First-principles data

Formula & Space group & System & Method & Remark & Result & experimental value \\
\hline
Ba1 O8 Si2 Sr2 Zn1 & P-3m1, No. 164 & -2.25% biaxial strain in the (11-20) plane, other dimensions held & DFT (PBEsol) & - & energy relative to the unstrained cell 12.36 meV/atom; mean in-plane stress, positive in tension -7.220 GPa & - \\
Al3 Hf1 Ir3 Mg3 Ti2 & Imm2, No. 44 & - & DFT (PBEsol) & doubtful & static dielectric constant 38 & - \\
F6 Sr1 Th1 & Fm-3m, No. 225 & - & DFT (PBEsol) & - & bulk modulus 47 GPa & - \\
Au1 Rh1 & P-6m2, No. 187 & - & r2SCAN+rVV10 & - & net magnetic moment 0.5 μB per atom & - \\
Al3 As6 Ga1 In2 & P-4m2, No. 115 & on the lattice of In2GaAl3Sb6 & M06-2X & - & calculated smallest direct gap 1.988 eV & - \\
Ag1 Cu1 Ge1 S3 Se1 Sr1 & P1, No. 1 & at 2 GPa & DFT (PBEsol) & - & volume 20 Å³ per atom & - \\
phase III KNO3 & - & -0.5% biaxial strain in the (10-10) plane & DFT (PBEsol) & - & volume 15 Å³ per atom & unstrained KNO3 (R3m): volume 15.92 Å³/atom (diffraction) \\
Ni3 Rh2 & Immm, No. 71 & - & MS-PBEl & doubtful: it includes the strain energy of another functional's geometry & formation energy 0.0 eV per atom & - \\
Rh3 V2 & Immm, No. 71 & at 12 GPa & DFT (r2SCAN) & - & density of states within about 0.2 eV of the Fermi level 0.928 states/eV per atom & - \\
Mo2 Ta1 W3 & P4/mmm, No. 123 & - & vdW-DF2 & - & volume 17 Å³ per atom & - \\
Cu1 In3 Mg3 Rh2 & P-62m, No. 189 & - & PET-OMat-S (machine-learned potential) & - & volume 18 Å³ per atom & - \\
O1 Pb4 Sb2 & I4/mmm, No. 139 & - & DFT (PBEsol) & doubtful & density of states within about 0.2 eV of the Fermi level 0.127 states/eV per atom & - \\
rhombohedral Se & R-3, No. 148 & at 8 GPa & vdW-DF3-opt2 & without LO-TO splitting & highest zone-center phonon frequency 196 cm⁻¹ & Se (trigonal, P3121) at ambient pressure: highest zone-centre phonon 237 cm⁻¹ (A1 Raman) \\
Hg3AsClI2 & Pm & - & hybrid DFT (HSE06) & - & formation energy -0.4 eV per atom & - \\
Cd1 Li1 O4 V1 & Cmcm, No. 63 & at 5 GPa & MACE-MPA-0+D3(BJ) (machine-learned potential) & - & volume 12 Å³ per atom & - \\
Mo1 S5 Se1 W2 & Cm, No. 8 & - & HSE06+D3(BJ) & - & formation energy -1.0 eV per atom & - \\
Ga2PBi & P3m1 & - & DFT (r2SCAN) & doubtful; metallic, and in good metals electrons carry most of the heat; the lattice part leaves out scattering by electrons, so may be too high & lattice thermal conductivity along the c axis at 300 K 7.888 W/(m K) & - \\
1T-TiS2 & - & +3.6% shear strain between [1-100] and [11-20] & HSE06+D3(BJ) & - & energy relative to the unstrained cell 5.187 meV/atom; shear stress 2.564 GPa & - \\
Bi1 Ge1 In1 S1 & P3m1, No. 156 & - & CAM-B3LYP & - & calculated smallest direct gap 2.749 eV & - \\
C15 TiCr2 & - & - & HSEsol & - & density of states within about 0.4 eV of the Fermi level 0.378 states/eV per atom & - \\
Br3 F1 H1 Na5 & Cm, No. 8 & - & SevenNet-l3i5 (machine-learned potential) & - & volume 23 Å³ per atom & - \\
K2NiF4-type Ca2SiO4 & - & +1.6% uniaxial strain along [110] & r2SCAN+D4 & - & lowest optical phonon at the zone centre (negative if imaginary) 191.5 cm⁻¹; mean electronic relative permittivity 3.498; long-wavelength refractive index (mean over directions) 1.870 & unstrained Ca2SiO4 (larnite): refractive index 1.715 (at 589 nm, single tabulated value) \\
Cd1 Mg2 S4 Zn1 & P-42m, No. 111 & - & SevenNet-0 (machine-learned potential) & - & volume 23 Å³ per atom & - \\
B4 Ti1 Y1 & Immm, No. 71 & - & mBEEF & - & density of states within about 0.2 eV of the Fermi level 0.236 states/eV per atom & - \\
GdAgO2 & R-3m & - & DFT (r2SCAN) & without LO-TO splitting & highest zone-center phonon frequency 599 cm⁻¹ & - \\
In1 Lu1 O8 V2 & I-4m2, No. 119 & - & PBEsol+DMFT & - & calculated band gap 3.7 eV & - \\
H6 Na1 Os1 Y1 & F-43m, No. 216 & - & hybrid DFT (HSE06) & - & calculated smallest direct gap 4.140 eV & - \\
Se2 Tl1 Y1 & P6_3/mmc, No. 194 & -2% biaxial strain in the (0001) plane & DFT (r2SCAN) & - & energy relative to the unstrained cell 6.236 meV/atom; mean in-plane stress, positive in tension -1.757 GPa & - \\
Ag2 Co1 In1 Pd1 & P3m1, No. 156 & +1.6% biaxial strain in the (0001) plane & TASK & - & calculated band gap 0.0 eV & - \\
MgZnSSe & Pmm2 & +2% biaxial strain in the (001) plane & DFT (r2SCAN) & - & energy relative to the unstrained cell 3.648 meV/atom; mean in-plane stress, positive in tension 1.290 GPa & - \\
Cd1 Ir2 Sr2 Zn3 & Pm, No. 6 & - & r2SCAN+rVV10 & - & density of states within about 0.4 eV of the Fermi level 0.455 states/eV per atom; energy of mixing from SrIrZn2 and SrIrCd2 in the R3m structure 33.77 meV/atom & - \\
Al1 Au2 Ta1 & P6_3/mmc, No. 194 & - & rev-vdW-DF2 & doubtful: it includes the strain energy of another functional's geometry & formation energy 0.0 eV per atom & - \\